Relaxed structures from a DFT study of AlN (P63mc) with P on 2.78% of the N sites (1.3×10²¹ cm⁻³); periodic array of neutral dopants, at the undoped r2SCAN lattice

They can include metastable forms, forms that only their symmetry keeps from distorting, and reference structures, such as a clean host or a free molecule. Many lattices were held, and may come from another functional.

A doped cell (36 Al, 35 N and 1 P atoms), relaxed in r2SCAN on the undoped crystal's lattice:
72
Lattice="4.6606 -8.0724 0 -9.3212 0 0 0 0 -9.9581" pbc="T T T"
Al -4.66 -0.896 -9.951
Al 0.001 -3.587 -9.935
P -4.66 -6.278 -8.098
N -1.504 -6.285 -8.054
N 1.505 -6.285 -8.054
N -6.233 -3.542 -8.054
N -3.087 -3.542 -8.054
N -7.737 -0.936 -8.054
N -1.583 -0.936 -8.054
N 0.001 -3.587 -8.044
N -4.66 -0.896 -8.044
Al 0 -7.177 -7.462
Al -1.557 -4.487 -7.469
Al 1.559 -4.487 -7.469
Al -6.212 -1.793 -7.461
Al -3.108 -1.793 -7.461
Al 0.001 -1.789 -7.469
Al -2.902 -7.294 -7.352
Al 2.903 -7.294 -7.353
Al -4.66 -4.248 -7.353
N 0.001 -7.179 -5.563
N -1.553 -4.485 -5.567
N 1.554 -4.484 -5.567
N -6.21 -1.792 -5.563
N -3.11 -1.792 -5.562
N 0.001 -1.794 -5.567
N -3.061 -7.201 -5.481
N 3.063 -7.201 -5.481
N -4.66 -4.432 -5.482
Al -4.66 -6.278 -5.018
Al 0.001 -3.588 -4.975
Al -4.66 -0.897 -4.964
Al -1.526 -6.265 -4.948
Al 1.527 -6.265 -4.949
Al -6.239 -3.571 -4.948
Al -3.081 -3.571 -4.948
Al -7.766 -0.927 -4.948
Al -1.554 -0.927 -4.948
N -4.66 -6.278 -3.082
N -1.529 -6.263 -3.073
N 1.531 -6.263 -3.073
N -6.239 -3.575 -3.073
N -3.081 -3.575 -3.072
N 0.001 -3.587 -3.07
N -7.768 -0.925 -3.073
N -4.66 -0.896 -3.068
N -1.551 -0.925 -3.073
Al -3.076 -7.193 -2.558
Al 3.078 -7.193 -2.559
Al -4.66 -4.45 -2.559
Al 0.001 -7.176 -2.468
Al -1.546 -4.481 -2.466
Al 1.548 -4.481 -2.466
Al -6.212 -1.793 -2.468
Al -3.107 -1.793 -2.468
Al 0.001 -1.801 -2.466
N -3.063 -7.2 -0.685
N 3.065 -7.2 -0.686
N -4.66 -4.435 -0.685
N 0.001 -7.178 -0.58
N -1.555 -4.485 -0.568
N 1.557 -4.485 -0.568
N -6.21 -1.792 -0.579
N -3.109 -1.792 -0.579
N 0.001 -1.791 -0.568
Al -4.661 -6.278 -0.351
Al -1.56 -6.288 0
Al 1.561 -6.288 -0.001
Al -6.201 -3.588 0
Al -3.118 -3.589 0
Al -7.762 -0.886 0
Al -1.558 -0.886 -0.001
